* Na3O19Ta7 [P6_3/m], no spin: r²SCAN calculated Eg 3.4 eV
* AlP [Pbca], substitutional Mg on the Al site (Mg_Al): r2SCAN, against HSE06's band edges EA − EV of the dopant 0.33 eV, depth of the defect's deepest level from the nearer band edge 0.33 eV
* Ag2S [Cmcm]: r2SCAN+rVV10 modulus of elasticity in shear 10 GPa, tensile modulus 29 GPa
* Ca3MoO6 [R-3]: HSE calculated Eg 4.0 eV
* SSe2TeW2 [P3m1]: the study of doping limits (r2SCAN+rVV10, against HSE06's band edges) CBM energy minus n-type Fermi-level pinning energy -0.72 eV
* B2Ba3O6 [R-3c]: GW (G0W0 from r2SCAN) calculated Eg 6.9 eV
* CMoRe [P6_3mc]: r²SCAN magnetic moment 0.0 μ_B/atom
* Au [Cmcm]: r2SCAN+D4 volume per atom 18 Å^3/atom; vs experimental value: Au (Fm-3m): volume 16.96 Å³/atom (diffraction)